Computed values

Ga2 Ru1 [Fddd, orthorhombic] by HSE12s+SOC => calculated widest gap near the Fermi level 0.482 eV, calculated gap between filled and empty levels 0.482 eV [lab value: band gap 0.42 eV (thermal gap)]
Cd2 Pr1, slab model of the (10-10) surface, ~9 Å thick, outermost Cd replaced by Pb by hybrid DFT (HSE06) => calculated band gap 0.00 eV
Ga4 La1 Ti2(100) slab [I4/mmm, tetragonal], 10.3 Å thick by HISS => calculated band gap 0.00 eV
Ge6 Mo1 Nb2(001) slab [C222, orthorhombic], 6.7 Å thick by DFT (LDA) (remark: doubtful: it includes the strain energy of another functional's geometry) => surface energy 2.05 J/m2
Ba2 Pd4 Sb3 Sc1 [C222, orthorhombic], lanthanum-for-barium substitution (La_Ba), site fraction 1/6 by DFT-PBEsol => density of states within about 0.4 eV of the Fermi level 0.562 states/eV per atom
Y2C3N6 [C2/m], Sm substituting for Y, 1 in 6 by PET-OMat-S (machine-learned potential) => substitution energy 0.17 eV
Pt8 Rh1 [I4/mmm, tetragonal] by hybrid DFT (HSE06) => density of states within about 0.4 eV of the Fermi level 1.245 states/eV per atom
Se4 Te1 Zr1 [P2/m, monoclinic], ultrathin sheet, 1 ML by rev-vdW-DF2 => formation energy -0.59 eV/atom
mullite-type Bi2Al4O9, chromium-for-bismuth substitution (Cr_Bi), site fraction 1/4 by PBEsol+DMFT => largest lasting moment of a d shell in the paramagnet 2.935 μB, largest instantaneous moment of a d shell 3.067 μB
Ba1 I2 S1 Sr1 [P1, triclinic] by rVV10 => volume 39.6 Å³/atom
Mo1 Ta1 W5(100) slab [Fmm2, orthorhombic], 7.9 Å thick by hybrid DFT (HSE06) => density of states within about 0.2 eV of the Fermi level 0.613 states/eV per atom
Al1 Ir1 Mn1 Nb1(110) slab [F-43m, cubic], 4.3 Å thick by PBEsol+DMFT => largest lasting moment of a d shell in the paramagnet 2.564 μB, largest instantaneous moment of a d shell 3.019 μB
Cu2 Hg1 S1 Si1 Te3 [Cm, monoclinic], arsenic-for-tellurium substitution (As_Te) (site 1 of 2), site fraction 1/12 by hybrid DFT (HSE06) => calculated widest gap near the Fermi level 0.728 eV, calculated gap between filled and empty levels 0.000 eV
hafnium trisulphide [P21/m, monoclinic] by DD-RSH-CAM => calculated widest gap near the Fermi level 2.280 eV, calculated gap between filled and empty levels 2.280 eV [lab value: band gap 2.45 eV (monoclinic P2_1/m, single crystal, UV-VIS absorption)]
Fe1 Mn4 Ni4 Pt1, slab model of the (110) surface, thickness t ≈ 9 Å (ordered-cell indices) by DFT-PBEsol => density of states within about 0.2 eV of the Fermi level 0.675 states/eV per atom, spin polarisation near the Fermi level -38.37 %, largest spin moment on one atom 3.916 μB
Al3 Fe8 Nb1 [P3m1, trigonal], silicon-for-aluminum substitution (Si_Al) (next to 3 Al, 12 Fe and 1 Nb), site fraction 1/9 by PBEsol+DMFT => largest lasting moment of a d shell in the paramagnet 1.193 μB, largest instantaneous moment of a d shell 2.083 μB
GaAlBAs3 [Pm] by hybrid DFT (HSE06) => calculated band gap 1.23 eV
magnesium orthovanadate [Cmce, orthorhombic], titanium-for-magnesium substitution (Ti_Mg) (site 2 of 2), site fraction 1/6 by DFT (r2SCAN) => calculated gap between filled and empty levels 0.271 eV
C3 Ti1 Zr2 [I4/mmm, tetragonal], vanadium-for-titanium substitution, site fraction 1/5 by DFT (r2SCAN) => density of states within about 0.4 eV of the Fermi level 0.182 states/eV per atom
Li2 O4 Pd1 Zn1 [P2/m, monoclinic] by MACE-MPA-0 (machine-learned potential) => bulk modulus 96 GPa
Cd4 S3 Sn1 Te2 [Cm, monoclinic], neutral cadmium vacancy (V_Cd) (site 4 of 4), 30 atoms/cell by r2SCAN+SOC => density of states within about 0.4 eV of the Fermi level 0.211 states/eV per atom
Bi1 Mn2 Te1 [P-6m2, hexagonal] by hybrid DFT (HSE06) => largest spin moment on one atom 4.210 μB
Y2Fe3Al [P63/mmc], (10-10) surface, 8.9 Å film by hybrid DFT (HSE06) => magnetic moment 1.29 μB/atom
Bi1 Mg1 O6 Rh2 [R3, rhombohedral], carbon-for-oxygen substitution (C_O) (3-fold site), site fraction 1/24 by r2SCAN+rVV10 => substitution energy 4.57 eV